DFT results

As measured, Cu2SiS3 (Cc) has a band gap of 2.56 eV (powder). When orthorhombic Cu₂SiS₃ [Imm2, no. 44] is calculated with HISS, the computed direct band gap is 1.687 eV.
When Pb4HgS5 [R-3m] is calculated with r²SCAN, the computed direct band gap is 0.830 eV.
We ran MS0 on cubic TiS2 [Fd-3m] (remark: doubtful: the gap is so narrow that the bands may be crossed or inverted) and found that its computed direct band gap is 0.110 eV.
We ran M06-2X on tetragonal Al₆PAs₅ [P4̄m2, no. 115] and found that its computed direct band gap is 4.143 eV.
When AgHg2GaO4 [I-42m] is calculated with HISS (remark: doubtful), the computed direct band gap is 1.044 eV.
We ran HSE on monoclinic AlGa₃S₄ [C2, no. 5] and found that its computed direct band gap is 2.463 eV and its harmonic average of the effective mass of holes over crystal directions is 0.693 m0.
As measured, unstrained ZnGa2GeN4 (alloy, P63mc) has a band gap of 3.02 eV. We ran HSE on ZnGa2GeN4 [Pm] (on the lattice of ZnAl2GeN4) and found that its computed direct band gap is 2.560 eV.
We ran HSE on monoclinic Hg₂MgZn₃S₆ [Cm, no. 8] (shear strain of +6.75% between the [001] and [010] directions) and found that its computed direct band gap is 1.739 eV, its energy relative to the unstrained structure is 7.354 meV/atom and its shear stress is 1.566 GPa.
When rhombohedral Ca₂SSe [R3m, no. 160] is calculated with HSE, the computed direct band gap is 3.887 eV.
We ran HSE on cubic K₃NbS₄ [I4̄3m, no. 217] and found that its computed direct band gap is 3.145 eV.
As measured, CuAlS2 (chalcopyrite, I-42d) at ambient pressure has a band gap of 3.5 eV (direct). We ran HSE on CuAu-ordered CuAlS₂ (pressure: 9 GPa) and found that its computed direct band gap is 3.225 eV.
When Ba3SrTa2O9 [P-3m1] is calculated with HSE, the computed direct band gap is 5.124 eV.
When hexagonal TeAsCl [P6₃mc, no. 186] (under uniaxial strain of -2.4% in the [11̄00] direction) is calculated with LDA+SOC, the computed direct band gap is 1.009 eV.
We ran HSE on tetragonal BSi₂Sb [I4̄2d, no. 122] (remark: doubtful) and found that its computed direct band gap is 0.264 eV.
We ran HSE on tetragonal Li₂MgTiSe₄ [I4̄, no. 82] and found that its computed direct band gap is 3.200 eV.
We ran DD-RSH-CAM on rhombohedral MgAgCl₃ [R3̄, no. 148] and found that its computed direct band gap is 6.508 eV.
In experiments on unstrained AgAlS2 (I-42d), the band gap is 3.19 eV (single crystal, 300 K, thermoreflectance). When rhombohedral AgAlS₂ [R3̄m, no. 166] ((0001) biaxial strain, ε = +2%) is calculated with mTASK, the computed direct band gap is 3.951 eV.
When tetragonal ZnSc₂GeN₄ [I4̄, no. 82] (cell parameters taken from ZnSc₂SnN₄) is calculated with r2SCAN0+SOC, the computed direct band gap is 4.947 eV.
When monoclinic HfTi₄S₁₀ [C2/m, no. 12] ((001) biaxial strain, ε = +0.8%) is calculated with HSE, the computed direct band gap is 0.981 eV.
When tetragonal Al₃PSb₂ [I4̄m2, no. 119] ((001) biaxial strain, ε = -3%) is calculated with HSE, the computed direct band gap is 1.408 eV.
We ran HSE on tetragonal TiGeO₄ [I4̄m2, no. 119] ((110) biaxial strain, ε = -1.2%) and found that its computed direct band gap is 4.317 eV, its energy relative to the unstrained structure is 2.842 meV/atom and its half-trace of the in-plane stress tensor (compression negative) is -3.500 GPa.
We ran HSE on LiGaSTe [I212121] and found that its computed direct band gap is 2.995 eV and its harmonic average of the effective mass of holes over crystal directions is 0.430 m0.
When monoclinic Y₂ScCu₃O₆ [C2/m, no. 12] is calculated with DD-r2SCANH, the computed direct band gap is 4.432 eV.
When Ga2AlP2Bi [Imm2] (on the lattice of Ga2AlP2Sb) is calculated with HSE, the computed direct band gap is 0.927 eV.